r²SCAN+D4 predicts that C8H8BNF2 (P21) has a calculated electronic band gap of 1.5 eV. HSE06+D3 predicts that Zn4AlSbTe4 (R3m) has a net magnetization of 0.0 μB per atom. r²SCAN+U, with Tm³⁺ and U = 5 eV gives bixbyite Tm2O3 (U: 5, valence: 3) a highest filled 4f level in r2SCAN+U of -1.7 eV and a position of the lowest unoccupied 4f level (r2SCAN+U) of 4.6 eV. Measurements on HBO2 (P21/c) find a volume of 8.88 Å³/atom (diffraction). r2SCAN gives HBO2 (P21) an average volume per atom of 7 Å^3/atom. r²SCAN+rVV10 predicts that Ba3N (P63/mcm) has a plasma frequency along the a axis of 2.84 eV, a plasma frequency for light polarized along b of 2.84 eV, a c-axis plasma frequency of 1.98 eV and a largest principal plasma frequency of 2.84 eV. PBEsol predicts that chalcopyrite BeSnP2 (temperature: 300) has a lattice thermal conductivity along the most conductive direction at 300 K from the Boltzmann transport equation with PBEsol of 32.03 W/mK, an average κ_L at 300 K without isotope scattering (PBEsol, phonon BTE) of 35.52 W/mK, a PBEsol-BTE ratio of four-phonon to total scattering for heat-transporting modes at T = 300 K of 7.3 %, a phonon mean free path at 50% cumulative lattice thermal conductivity at 300 K (BTE, PBEsol) of 427.0 nm, an a-axis lattice thermal conductivity at 300 K (BTE, PBEsol) of 32.03 W/mK and a κ_ph,b (300 K, PBEsol BTE) of 32.03 W/mK. Experiment gives B2O3 (P3121) a volume of 9.05 Å³/atom (diffraction). r2SCAN gives B2O3 (Ia-3) an average volume per atom of 18 Å^3/atom. PBEsol predicts that YAuH2 (P4/nmm) has a ΔH_f of -0.6 eV per atom. r2SCAN predicts that BiTa3S6 (P6322) has a ΔH_f of -1.0 eV per atom. HSE06 predicts that Si2TeS (P1) has a calculated electronic band gap of 1.1 eV. PBEsol, with HSE06's band energies gives CsPrS2 (R-3m) a hole mobility μ_h along the most favorable axis, calculated with full matrix elements of 14 cm² V⁻¹ s⁻¹, a magnitude of the Seebeck coefficient at a hole concentration of 10¹⁸ cm⁻³ in that model of 550 uV/K, a hole DOS effective mass from the HSE06 band structure of 1.91 m0, a basal-plane electron mobility (tetragonal, trigonal or hexagonal crystal) of 50 cm² V⁻¹ s⁻¹, an n-type weighted mobility μ_n(m_d*/m_0)^(3/2) of 60 cm² V⁻¹ s⁻¹ and a p-type weighted mobility μ_p(m_d*/m_0)^(3/2) of 28 cm² V⁻¹ s⁻¹. r2SCAN predicts that GeSiB2As4O13(010) (P1) (remark: may be polar) has a surface energy of 0.5 J m⁻². strained cells' stresses (r²SCAN) gives LiTlS (P4/nmm) (temperature: 900, bands: hse06, carriers: electrons, doping: 19) a longitudinal modulus C_L as entered in AMSET of 36 GPa. r2SCAN gives BaHfF6 (R-3) a G-modulus of 26 GPa and an elastic modulus (E) of 64 GPa. r2SCAN predicts that Zr4ON3(310) (Pm-3m) has a surface energy of 1.9 J m⁻². r²SCAN with the gap of HSE06, with independent particles gives SrBi4Ta2O11Te (Pmc21) an extinction coefficient κ of the film at a wavelength of 248 nm of 1.48 and a real part of the film's complex refractive index at 248 nm of 2.70.